Simulation summary

According to r2SCAN+rVV10, In4AsP3 (space group I-42m) (temperature: 300) has a lattice thermal conductivity along the c axis at room temperature (BTE, r2SCAN) of 39.28 W/mK.
According to HSE06, silver bismuth sulfide (AgBiS2) (space group Pnma) has a lattice thermal conductivity κa at room temperature (Boltzmann transport, HSE06 hybrid functional) of 1.07 W/mK, a lattice thermal conductivity along the b axis at room temperature from the Boltzmann transport equation with HSE06 of 1.72 W/mK, a lattice part of the thermal conductivity parallel to c at room temperature (Boltzmann transport theory, HSE06 hybrid DFT) of 0.73 W/mK, a mean free path above which phonons carry half of the heat at room temperature (Boltzmann transport, HSE06) of 40.4 nm, an average lattice thermal conductivity without isotope scattering at room temperature from the Boltzmann transport equation using HSE06 of 1.18 W/mK and a relative contribution of four-phonon processes to the scattering of heat-carrying modes at room temperature, from the Boltzmann transport equation with HSE06 of 19.6 %. As measured, AgBiS2 (alloy, Fm-3m) has a thermal conductivity of 0.68 W/(m K) (298 K, less the electrons' part).
According to LDA, InLa2H (space group P4/nmm) has an E_f of -0.52 eV per atom.
According to r2SCAN, CdV4O11 (space group C2/m) has a shear modulus of 24 GPa and a Young's modulus E of 59 GPa.
At the r2SCAN level, V2NS (space group P63/mmc) shows a theoretical density of 5.25 g/cm^3, a cohesive energy per atom of 5.42 eV per atom and a N(EF) of 0.666 per eV per atom.
According to HSE06, CaHf6TiCo6PtSb7As (space group R3m) has a calculated band gap Eg of 0.41 eV.
According to r2SCAN, BeGeN2 (space group Pna21) has a shear modulus of 157 GPa and a Young's modulus E of 377 GPa.
According to r2SCAN, AlSrLiSb2 (space group P3m1) has an E_f of -0.77 eV per atom.
At the r2SCAN+rVV10 level, In2Zn4As3I5 (space group Cmm2) shows a calculated band gap Eg of 1.35 eV.
According to r2SCAN+rVV10, Al3AuFe3Cs4H18 (space group P2/m) has a theoretical density of 3.48 g/cm^3, an energy above the convex hull of competing phases of 40 meV atom⁻¹ and a cohesive energy per atom of 2.80 eV per atom.
According to GW (G0W0@HSE06), Si4BC4P (space group R3m) (start: HSE06) has a calculated band gap Eg of 2.12 eV.
At the r2SCAN level, BiTlO2 (space group Pbcm) shows a theoretical density of 8.57 g/cm^3, an energy above the convex hull of competing phases of 6 meV atom⁻¹ and a cohesive energy per atom of 3.58 eV per atom.
At the r2SCAN level, Nb6Ba3Si4O26 (space group P31m) shows a magnetic moment of 0.00 μB per atom.
At the r2SCAN+rVV10 level, Cu4Pr3Ba2 (space group Immm) (remark: 4f levels left out) shows a calculated band gap Eg of 0.00 eV.
At the DD-r2SCANH with spin-orbit coupling level, KSbS2 (space group Cc) shows a minimum direct energy gap less the fundamental gap with the dielectric-dependent hybrid DD-r²SCANH of 0.00 eV.
According to Boltzmann equation in the hybrid HSE06, with Ga's mass set to 102.9, RhGaCu2O4 (space group P-3m1) (temperature: 300, mass of: Ga, mass: 102.9) has a relative coherence contribution to the lattice thermal conductivity at room temperature (BTE, HSE06, mass of one element modified) of 0.54 %, a 4ph share of the total scattering rate of heat-carrying phonons at room temperature (HSE06 phonon BTE, mass substitution on one element) of 9.1 %, a phonon mean free path at 50% cumulative lattice thermal conductivity at room temperature (BTE, HSE06, one element's mass changed) of 131.6 nm, an a-axis phonon thermal conductivity κph at room temperature from HSE06 Boltzmann transport with one element's mass artificially changed of 32.80 W/mK, a κL along b at room temperature (BTE, HSE06, one element's mass modified) of 32.80 W/mK and a c-axis κL at room temperature (HSE06, phonon BTE, one element's mass modified) of 40.36 W/mK.
According to r2SCAN+U with independent particles and r2SCAN+U's gap, where absorption reaches 1 per μm, VTiMnO4 (space group P4122) has an absorption onset (α = 1 μm⁻¹) of 1.11 eV.
According to r2SCAN+rVV10, Bi2Sn (space group P-3m1) has a theoretical density of 9.35 g/cm^3, an energy above the convex hull of competing phases of 73 meV atom⁻¹, a cohesive energy per atom of 2.78 eV per atom and a N(EF) of 0.54 per eV per atom.
At the r2SCAN level, Al2Cr3Ge4(131) (space group C2) shows a surface energy per unit area of 1.12 J/m2.
According to Boltzmann equation in PET-MAD, on a structure that the potential relaxed and DFT didn't, Bi2SrO6 (space group P-31m) (temperature: 300, grain: 50) has a directionally averaged lattice contribution to the thermal conductivity at room temperature (MLFF + BTE) of 6.03 W/mK, a largest principal value of the lattice thermal conductivity tensor at room temperature (machine learning interatomic potential, phonon BTE) of 7.22 W/mK, a κL along the lowest-κ direction at room temperature (MLIP, BTE) of 3.65 W/mK, a ratio of largest to smallest principal lattice thermal conductivity at room temperature from the phonon Boltzmann equation with a machine-learnt potential of 1.98, an average isotopically pure lattice thermal conductivity at room temperature (BTE, machine-learning potential) of 6.04 W/mK and an average phonon linewidth-to-frequency ratio at room temperature from the Boltzmann transport equation with a machine-learned interatomic potential of 1.25 %.
According to r2SCAN, SnHgF6 (space group R-3) has a shear modulus of 11 GPa and a Young's modulus E of 27 GPa.
According to r2SCAN, Ga2ZnGeN4 (space group Pmn21) (temperature: 300) has a maximum directional lattice thermal conductivity at room temperature from the Boltzmann transport equation with r2SCAN of 94.57 W/mK, an average lattice thermal conductivity κL at room temperature without isotope scattering (Boltzmann transport equation, r2SCAN) of 99.71 W/mK, a four-phonon scattering fraction for heat-carrying modes at room temperature from the Boltzmann transport equation with r2SCAN of 3.6 %, a thermal-conductivity-weighted median phonon mean free path at room temperature from r2SCAN BTE calculations of 588.1 nm, a r2SCAN-BTE κl ∥ a at room temperature of 89.05 W/mK and a b-axis lattice thermal conductivity at room temperature from the Boltzmann transport equation with r2SCAN of 90.54 W/mK.
At the r2SCAN level, Mg2SrTeO6 (space group C2/m) shows an average volume per atom of 14.1 Å^3/atom.
According to r2SCAN, Zn4Si10O23F2(100) (space group C2) has a surface energy per unit area of 0.96 J/m2.